Simulation summary

Within hybrid DFT (HSE06), Ti₃Sn (space group Pm3̄m) ((110) biaxial strain, ε∥ = +2.4%, ε⊥ = 0) is found to have a theoretical band gap of 0.00 eV.
LiNbIrAl (space group P-42m) was studied in hybrid DFT (HSE06), where its theoretical band gap equals 0.00 eV.
CdBH₅ (space group C2/c) ((001) biaxial strain, ε∥ = -1.5%, ε⊥ = 0) was studied in SOGGA, where its theoretical band gap equals 2.09 eV.
NiAl4 (space group I4/m) (+2.4% biaxial strain in the (001) plane, other dimensions held) was studied in DFT (r2SCAN), where its theoretical band gap equals 0.00 eV.
ZnPd₂Ag (space group Fm3̄m) was studied in LDA (VWN), where its theoretical band gap equals 0.00 eV.
Zr2Pt3 (space group Immm) (on the lattice of Nb2Pt3) was studied in DFT-PBEsol, where its theoretical band gap equals 0.00 eV.
In experiments on unstrained NbSe2 (P63/mmc), the band gap is 0 eV (a metal, no gap). Within HISS, 2H-NbSe₂ (+2% uniaxial deformation along [112̄0], cell otherwise fixed) is found to have a theoretical band gap of 0.00 eV.
Cu₂SnS₂Te (space group Imm2) was studied in hybrid DFT (HSE06), where its theoretical band gap equals 1.05 eV.